DFT results

## HfZrGa2 [I41md], (110) surface, 8.1 Å film
PBEsol results
mean distance to the closest neighbouring atom: 2.609 Å
z_max − z_min of the slab's atomic positions: 6.806 Å
shortest interatomic distance: 2.481 Å

## Ba2ZnGa4Si3 [P-4m2], neutral Si vacancy (4-fold site), 30-atom cell
r2SCAN results
N(E) within ~0.4 eV of E_F: 0.263 states/eV per atom

## MoFe₂Pt₃(101) surface [P4/mmm], d_slab = 10.5 Å
HSE06 results
magnetic moment per atom: 1.28 μB per atom

## MgSc3S [Pm-3m]
PET-OMAD-S (machine-learned potential) results
heat of formation: -0.79 eV/atom

## Ti₂FeIr(110) surface [Fm3̄m], d_slab = 6.4 Å
r²SCAN+SOC results
remark: doubtful
calculated band gap: 0.00 eV

## Cd4SnSe5 [I4/mmm]
r2SCAN results
lattice parameter a: 4.072 Å
length of lattice vector c: 28.66 Å
ρ_calc: 6.731 g/cm^3
mean distance to the closest neighbouring atom: 2.828 Å
shortest interatomic distance: 2.809 Å

## BaAuO₂ [R3̄m]
WC results
N(E) within ~0.2 eV of E_F: 1.445 states/eV per atom
average electron speed at the Fermi level: 1.624 10⁵ m/s

## Pb₄SnS₃Se₂(010) surface [Cm], d_slab = 6.3 Å
HSE06 results
E_vac − E_CBM: 3.67 eV

## zircon-type ZrSiO₄
PBEsol results
V/N: 10.9 Å³/atom
measured: volume = 10.90 Å³/atom (diffraction)

## Hf₃TiSe₈ [P2/m], free-standing 2D crystal, 1L nanosheet
HSE06+D3 results
ionization potential (IP): 5.91 eV

## ZrCuGe [Pnma], Sc-on-Zr substitution, 1 in every 8 substituted
LDA results
remark: doubtful: it includes the strain energy of another functional's geometry
substitution energy E_sub: -0.10 eV

## Mo4AsP3 [Pm]
optPBE-vdW results
heat of formation: -0.43 eV/atom